compound, symmetry, theory, theoretical VBM–CBM gap [eV], measured
BiBO₃, "R3̄c, No. 167", hybrid DFT (HSE06), 3.71, -
beta-PbO, Pbcm, G0W0 with spin-orbit coupling, 3.08, band gap = 2.5 eV (orthorhombic beta)
K₁₂Hg₂AsTe₅, "R3̄m, No. 166", hybrid DFT (HSE06), 1.29, -
Tl₂Sr₁₁Zn₂₃O₃₆, "Pm, No. 6", hybrid DFT (HSE06), 2.65, -